First-principles data

cubic Li2CdPd (space group No. 225), neutral Pd on the Cd site, supercell of 32 atoms by PBEsol → density of electronic states g(E) within roughly 0.4 eV on either side of the Fermi level 0.306 states/eV per atom
wurtzite CdTe(10-10) slab, film thickness 4.0 Å by HSE03 → calculated E_gap 2.38 eV [observed: CdTe (P63mc): band gap 1.47 eV (film, UV-Vis absorption)]
rhombohedral Ga3AlPAs3(11-20) slab (space group No. 160), film thickness 6.0 Å by LDA → ionization energy 5.26 eV
rock-salt TiN (space group Fm-3m), neutral N interstitial, 32-atom cell, Ti-rich by PBEsol → E_form 8.64 eV
cubic YBi3Se4 (space group No. 221) by MACE-MPA-0 (machine-learned potential) → cell volume per atom 28.1 A^3/atom
trigonal CoNi2O3 (space group No. 164), neutral Co vacancy, supercell of 24 atoms by PBEsol → average displacement of first-nearest-neighbor atoms away from the defect site 0.149 Å, largest host-atom relaxation distance 0.149 Å
Bi2InSbTe6, neutral Te vacancy (next to 3 Bi, 1 In and 2 Sb) in a sheet, 20-atom cell by PW91 (remark: doubtful) → E_vac − EF 4.59 eV
tetragonal Hf4SnGeSi2O16 (space group No. 115), neutral O vacancy (site 2 of 4), 24-atom supercell, referenced to the pure elements by MACE-MPA-0 (machine-learned potential) → E_form 3.67 eV
rhombohedral AuGaAl(11-20) slab (space group No. 166), film thickness 4.3 Å by PET-MAD-S 1.6 (machine-learned potential) → E_surf 1.06 J/m^2
rhombohedral RbKCl2 (space group No. 166) by PBE → calculated E_gap 5.16 eV
tetragonal Al2NP(100) slab (space group No. 115), film thickness 12.4 Å by r²SCAN → E_surf 0.98 J/m^2
rhombohedral KYS2(11-20) slab (space group No. 166), film thickness 4.0 Å by PET-MAD-S 1.6 (machine-learned potential) → E_surf 0.61 J/m^2